Calculated properties

Crystal & Symmetry & Case & Theory & Remark & Result & measured \\
\hline
Sr2AuCrO4 & P4/mmm & - & DFT-PBEsol & not the ground state & volume 14.2 Å³ per atom & - \\
ε-Fe2N-type W2C & - & ε_biax = -0.75% in the (0001) plane & PET-OMAD-S (machine-learned potential) & - & energy relative to the unstrained cell 1.409 meV/atom; mean in-plane stress, positive in tension -2.437 GPa & - \\
B1 ZrN & - & - & DFT-PBE & - & elastic constant C44 117.2 GPa & C44 = 138 GPa (295 K, neutron scattering) \\
BiScO3 & R3c & - & DFT-PBEsol & - & calculated band gap 3.04 eV & - \\